Simulation summary

1. PS [C2/c], at 4 GPa: DFT (LDA) volume 17.9 Å³ per atom [measured: PS (C2/c) at ambient pressure: volume 23.57 Å³/atom (diffraction)]
2. α-P4S5: PET-OMAD-S+D3(BJ) (machine-learned potential) volume 20.3 Å³ per atom [measured: P4S5 (P21/m): volume 23.20 Å³/atom (diffraction)]
3. NbP2 [C2/m], +2.4% uniaxial strain along [010]: DFT-PBEsol volume 15.9 Å³ per atom
4. chalcopyrite AgInSe2, +0.5% biaxial strain in the (110) plane: r²SCANh volume 28.1 Å³ per atom [measured: unstrained AgInSe2 (I-42d): volume 27.00 Å³/atom (diffraction)]
5. MgHg2Te3 [Cm]: PET-OMat-S (machine-learned potential) volume 36.0 Å³ per atom
6. Cs3NbSeTe3 [R3m]: AM05 volume 46.9 Å³ per atom
7. SrLaAgIn [F-43m]: PET-OMAD-S (machine-learned potential) volume 29.1 Å³ per atom
8. SrZnSi2N4 [I-4]: DFT (r2SCAN) volume 11.8 Å³ per atom
9. scheelite-type LuVO4 [I41/a]: PET-OMat-S (machine-learned potential) volume 11.6 Å³ per atom [measured: LuVO4 (I41/amd): volume 12.80 Å³/atom (298 K, diffraction)]
10. 1T-NbTe2: r²SCAN+D3(BJ) volume 26.9 Å³ per atom [measured: NbTe2 (C2/m): volume 26.20 Å³/atom (diffraction)]
11. Co3Ir3Ni2Si4 [I-42m]: DFT-PBEsol volume 13.0 Å³ per atom
12. LaCu2InO4 [P-3m1], +1.5% biaxial strain in the (0001) plane: AM05 volume 16.3 Å³ per atom
13. BaZnGa2Al [I-4m2], -1% uniaxial strain along [001]: hybrid DFT (HSE06) volume 22.3 Å³ per atom
14. SrAgGe3 [Fmm2]: DFT (r2SCAN) volume 21.9 Å³ per atom
15. Sr2NiCu [Amm2]: hybrid DFT (HSE06) volume 27.5 Å³ per atom
16. D03 Fe3Ga [Fm-3m], at 2 GPa: DFT (r2SCAN) volume 12.0 Å³ per atom [measured: Fe3Ga (Pm-3m) at ambient pressure: volume 12.45 Å³/atom (diffraction)]